crystal & space group & expt. & functional & bulk modulus [GPa] \\
\hline
ordered In0.5Ga0.5Sb & P3m1, trigonal & - & GGA-PBE & 39 \\
Nb3VO8 & Immm & - & SevenNet-0 (machine-learned potential) & 168 \\
CoCuAl2 & Cmmm & - & DFT-LDA & 145 \\
MnFeNi2 & I-4m2 & - & MEAM (force field) & 167 \\
romarchite (tin monoxide) & - & bulk modulus 35 GPa (powder, energy-dispersive X-ray diffraction under pressure) & DFT-LDA & 47 \\
ordered In0.25Ga0.25Al0.5As0.5Sb0.5 & Pm, monoclinic & - & PET-OMat-S+D3(BJ) (machine-learned potential) & 53 \\
N3TiVZr & P3m1, trigonal & - & PET-OMat-S (machine-learned potential) & 245 \\
NiCuAl2 & P4/mmm & - & PET-OMat-S (machine-learned potential) & 137 \\
Hf2S6Zr & C2/m, monoclinic & - & PET-OMat-S+D3(BJ) (machine-learned potential) & 42 \\
ScAlNb2O8 & C222 & - & MACE-MPA-0 (machine-learned potential) & 148 \\
HfN3Zr2 & Immm, orthorhombic & - & PET-OMat-S (machine-learned potential) & 241 \\
Th3Rh3AlGa2 & Amm2 & - & PET-MAD-S 1.6 (machine-learned potential) & 111 \\
AgBiK2 & Cmcm, orthorhombic & - & GGA-PBE & 16 \\
ordered Cd0.2Hg0.8S & I-4m2, tetragonal & - & Stillinger-Weber (force field) & 67 \\
In2AlPAs2 & Cm & - & PET-MAD-S 1.6+D3(BJ) (machine-learned potential) & 65 \\
CuAu-ordered Al0.5Ga0.5N & - & - & PET-OMat-S (machine-learned potential) & 180 \\